First-principles data

- HfZr2Co3Zn3In3 (Imm2), +1.5% biaxial strain in the (001) plane: r2SCAN+SOC mean atomic volume 16.2 Å³/atom
- ScHfTi2P2 (I4mm): DFT (PBEsol) mean atomic volume 15.8 Å³/atom
- InGa2AlP4 (P-42m), +1% biaxial strain in the (001) plane: PET-OMAD-S+D3(BJ) (machine-learned potential) mean atomic volume 21.0 Å³/atom
- C3IN (P21/m): BEEF-vdW mean atomic volume 25.2 Å³/atom
- Pd2Cu2InSn (I4mm), +0.8% biaxial strain in the (110) plane: hybrid DFT (HSE06) mean atomic volume 16.9 Å³/atom
- Sr6SeTe5 (C2/m): DFT (PBEsol) mean atomic volume 35.0 Å³/atom
- Ni5AsTe2 (I4/mmm): r2SCAN+rVV10 mean atomic volume 16.1 Å³/atom
- wurtzite zinc monoselenide (P63mc), -4.5% biaxial strain in the (10-10) plane: PET-OMAD-S (machine-learned potential) mean atomic volume 21.2 Å³/atom [expt.: unstrained ZnSe (P63mc): volume 22.39 Å³/atom (diffraction)]